| Compound | Symmetry | Case | Method | Remark | Result | measured |
|---|---|---|---|---|---|---|
| Föppl-structure lithium peroxide | - | Au$_{\mathrm{Li}}$ (site 2 of 2), 2.78% Au doping | HSE03 | - | calculated largest E$_g$ near the Fermi energy 3.906 eV; calculated electronic gap between occupied and empty levels 3.906 eV | undoped LiO (P63/mmc): optical gap 3.0 eV (powder, 295 K, UV/Vis diffuse reflectance) |
| W$_2$Mo$_2$Se$_3$Te$_5$ | P3m1 | neutral W$_{\mathrm{Mo}}$ (site 1 of 2), calculated in a cell of 36 atoms | PBE0@PBE | - | calculated largest E$_g$ near the Fermi energy 1.748 eV; calculated electronic gap between occupied and empty levels 1.748 eV | - |
| HfSnS$_4$ | P3m1 | neutral V$_{\mathrm{S}}$ (site 4 of 8), calculated in a cell of 48 atoms | HSE06+D3(BJ) | - | calculated largest E$_g$ near the Fermi energy 1.267 eV; calculated electronic gap between occupied and empty levels 1.267 eV | - |
| Cd$_3$HgSe$_2$Te$_2$ | Pm | neutral V$_{\mathrm{Se}}$ (next to 3 Cd and 1 Hg), calculated in a cell of 32 atoms | DFT (PBEsol) | - | calculated largest E$_g$ near the Fermi energy 0.558 eV; calculated electronic gap between occupied and empty levels 0.558 eV | - |
| Mo$_5$S$_3$Se$_7$ | Cm | - | HSE06+D3(BJ) | - | calculated largest E$_g$ near the Fermi energy 1.446 eV; calculated electronic gap between occupied and empty levels 1.446 eV | - |
| silver aluminum telluride | I$\bar{4}$2d | - | DFT-LDA | - | calculated largest E$_g$ near the Fermi energy 0.939 eV; calculated electronic gap between occupied and empty levels 0.939 eV | band gap 2.27 eV |
| AcSCl | F$\bar{4}$3m | - | r2SCAN meta-GGA | - | calculated largest E$_g$ near the Fermi energy 4.119 eV; calculated electronic gap between occupied and empty levels 4.119 eV | - |
| Cd$_2$HgSeTe$_2$ | Cm | - | GW (G0W0 from r2SCAN) | - | calculated largest E$_g$ near the Fermi energy 0.634 eV; calculated electronic gap between occupied and empty levels 0.634 eV | - |
| KBiSTe | R3m | P$_{\mathrm{Te}}$, 1 of 7 replaced | r2SCAN meta-GGA | - | calculated largest E$_g$ near the Fermi energy 1.618 eV; calculated electronic gap between occupied and empty levels 0.000 eV | - |
| AlSb | F-43m | V substituting for Al, 1 in 16 | DFT-LDA | - | calculated largest E$_g$ near the Fermi energy 0.516 eV; calculated electronic gap between occupied and empty levels 0.516 eV | undoped AlSb (sphalerite, F-43m): band gap 1.6 eV (298 K) |
| Na$_2$ScSbSe$_4$ | P2/m | Sn$_{\mathrm{Sb}}$, 1 of 4 replaced | HSE06 hybrid DFT | - | calculated largest E$_g$ near the Fermi energy 1.259 eV; calculated electronic gap between occupied and empty levels 0.000 eV | - |
| Ba$_3$In$_2$O$_6$ | I4/mmm | Y$_{\mathrm{Ba}}$ (22-fold site), 1 of 9 replaced | DFT (PBEsol) | - | calculated largest E$_g$ near the Fermi energy 0.828 eV; calculated electronic gap between occupied and empty levels 0.000 eV | undoped Ba3In2O6 (tetragonal, I4/mmm): band gap 2.8 eV (powder) |
| BaSr$_2$CaTe$_4$ | P2/m | - | HSE06 hybrid DFT | - | calculated largest E$_g$ near the Fermi energy 2.378 eV; calculated electronic gap between occupied and empty levels 2.378 eV | - |
| Y2ScAlO6 | P21/c | - | HSE06 hybrid DFT | - | calculated largest E$_g$ near the Fermi energy 6.335 eV; calculated electronic gap between occupied and empty levels 6.335 eV | - |
| NaLiMnS$_2$ | P1 | neutral Li$_{\mathrm{Na}}$, calculated in a cell of 30 atoms | GW (G0W0 from HSE06) | - | calculated largest E$_g$ near the Fermi energy 4.162 eV; calculated electronic gap between occupied and empty levels 4.162 eV | - |
| BaZnCO$_3$F$_2$ | P6$_3$/m | - | HISS | - | calculated largest E$_g$ near the Fermi energy 8.241 eV; calculated electronic gap between occupied and empty levels 8.241 eV | - |
| chalcopyrite copper gallium diselenide | - | Sc$_{\mathrm{Cu}}$, 1 of 8 replaced | HSE06 hybrid DFT | - | calculated largest E$_g$ near the Fermi energy 1.186 eV; calculated electronic gap between occupied and empty levels 0.000 eV | undoped CuGaSe2 (chalcopyrite, I-42d): band gap 1.67 eV (direct) |
| zircon-type ScVO4 | I41/amd | Re substituting for Sc, 1 in 6 | HSE06 hybrid DFT | doubtful | calculated largest E$_g$ near the Fermi energy 1.109 eV; calculated electronic gap between occupied and empty levels 1.004 eV; total spin magnetic moment of the cell 2 μB; max. atomic spin moment m$_s$ 2.352 μB | undoped ScVO4 (I41/amd): optical gap 3.49 eV (77 K, lowest band of the luminescence excitation spectrum) |
| Rb$_2$ScInBr$_6$ | R$\bar{3}$ | - | HSE06 hybrid DFT | - | calculated largest E$_g$ near the Fermi energy 3.565 eV; calculated electronic gap between occupied and empty levels 3.565 eV | - |
| RbLiCdS$_2$ | I$\bar{4}$m2 | - | HSE06 hybrid DFT | - | calculated largest E$_g$ near the Fermi energy 3.052 eV; calculated electronic gap between occupied and empty levels 3.052 eV | - |
| MgAu$_2$F$_8$ | C2/m | - | AK13 | - | calculated largest E$_g$ near the Fermi energy 2.413 eV; calculated electronic gap between occupied and empty levels 2.413 eV | - |
| Ge$_9$Si$_7$ | R3m | - | HSE06 hybrid DFT | - | calculated largest E$_g$ near the Fermi energy 0.911 eV; calculated electronic gap between occupied and empty levels 0.911 eV | - |
| rhombohedral indium monoselenide | - | Ga$_{\mathrm{Se}}$ (site 2 of 2), 1 of 14 replaced | DFT-LDA | - | calculated largest E$_g$ near the Fermi energy 0.289 eV; calculated electronic gap between occupied and empty levels 0.000 eV | undoped InSe (γ, R3m): band gap 1.29 eV |
| Eu$_2$CoS$_2$Te$_2$O$_{14}$ | P$\bar{1}$ | - | DFT (PBEsol) | - | calculated largest E$_g$ near the Fermi energy 0.454 eV; calculated electronic gap between occupied and empty levels 0.000 eV | - |